RaO (space group P63/mmc); GAM; calculated band gap Eg: 1.9 eV
Y2ScZn6Al6 (space group Fmmm), +2.4% uniaxial strain along [001]; r2SCAN meta-GGA; largest Y–ligand distance in the first coordination shell: 3.400 Å; average lateral strain: -0.618 %
Sr2NiTeO6 (space group Immm), 120° spin-spiral state; HSE06 hybrid DFT; magnetic moment per atom: 0.0 μ_B/atom
GaCu2Ag (space group P4/mmm), using the AuCu2Ag cell parameters; GGA-PBEsol; bulk modulus K: 107 GPa
CaIr2Sn7 (space group I4/mmm); r2SCAN meta-GGA; DOS within ~0.2 eV of EF: 0.370 states/eV per atom; polycrystalline shear modulus in the Voigt-Reuss-Hill approximation: 26.84 GPa; isotropic Young's modulus in the Voigt–Reuss–Hill (VRH) scheme: 72.56 GPa; elastic stiffness c11: 129.7 GPa; elastic stiffness c12: 71.00 GPa; elastic stiffness c13: 57.03 GPa
PbHg2STe2 (space group Imm2); GGA-PBEsol; V/N: 35 Å³/atom
SrAlGeH (space group P3m1), +2% biaxial strain parallel to (10-10); r2SCAN meta-GGA; electron effective mass m*: 0.25 m₀
C4H6O2 (space group Fdd2), 2 GPa; HSE06+D3; calculated band gap Eg: 6.2 eV
RbPrS2 (space group R-3m), ε_biax = +1.5% in the (0001) plane, all other strains zero; DFT-LDA; magnetic moment per atom: 0.5 μ_B/atom
Cs3NbO4 (space group I-42m); DFT-LDA; electron effective mass m*: 0.51 m₀
FeCr2S4 (space group Fd-3m), ε = +1% along [001], all other strain components zero; r2SCAN meta-GGA; DOS within ~0.4 eV of EF: 0.362 states/eV per atom; near-EF spin polarization: 96.70 %; largest local spin magnetic moment μ_spin: 3.223 μ_B; vs lab value: FeCr2S4 (Fd-3m): ordered moment 4.2 μB (for Fe, at 4.2 K, by neutron diffraction, on a powder)
CuMnO2 (space group P-1); PBEsol+DMFT; calculated band gap Eg: 1.6 eV
Li3ScAs2 (space group P-3m1); GGA-PBEsol; lowest ω_opt(Γ) (< 0 if imaginary): 133.6 1/cm
Y3B (space group R-3m), using the Y3C cell parameters; r2SCAN meta-GGA; average nearest-neighbour interatomic distance: 2.833 Å; B-site bond length averaged over the 6 nearest neighbours: 2.577 Å
mu-Ta7Co6, +3% [0001] uniaxial strain; EAM (force field); V/N: 15 Å³/atom
Ni2Zn (space group Immm); MACE-MPA-0 (machine-learned potential); V/N: 12 Å³/atom
Mo2FePt9 (space group P4/mmm), using the Cr2FePt9 cell parameters; PET-OMat-S (machine-learned potential); elastic stiffness c44: 129.2 GPa; Hill-averaged Poisson ratio: 0.313; polycrystalline longitudinal sound velocity: 4.429 km/s; transverse sound velocity vt of the polycrystalline aggregate: 2.312 km/s; Debye temperature derived from elastic moduli: 312.7 K
TiMoN2 (space group P-3m1); GGA-PBEsol (remark: doubtful); average Fermi velocity: 3.437 10⁵ m/s
LaAg2O4 (space group I41/a), on the lattice of LaCu2O4; r2SCAN meta-GGA; average nearest-neighbour interatomic distance: 2.039 Å; Ag-site bond length averaged over the 4 nearest neighbours: 1.995 Å
Ti3Co2PtSi3 (space group Cm), +2% uniaxial strain along [001]; r2SCAN meta-GGA; calculated band gap Eg: 0.0 eV
NbNi7 (space group P-6m2); r2SCAN meta-GGA; DOS within ~0.2 eV of EF: 1.392 states/eV per atom; polycrystalline shear modulus in the Voigt-Reuss-Hill approximation: 81.89 GPa; isotropic Young's modulus in the Voigt–Reuss–Hill (VRH) scheme: 219.2 GPa; elastic stiffness c11: 346.1 GPa; elastic stiffness c12: 180.3 GPa; elastic stiffness c13: 146.2 GPa
α-Sn; LAK; DOS within ~0.2 eV of EF: 0.036 states/eV per atom
AlB2N3 (space group Cm), 4.5 GPa; r2SCAN+rVV10 (remark: doubtful); hole conductivity effective mass (directional harmonic mean): 1.065 m₀
Eu2O2Se (space group P-3m1), using the Eu2O2S cell parameters; PBEsol+SOC; DOS within ~0.2 eV of EF: 1.759 states/eV per atom; largest local spin magnetic moment μ_spin: 6.038 μ_B; maximum absolute local orbital moment: 0.900 μ_B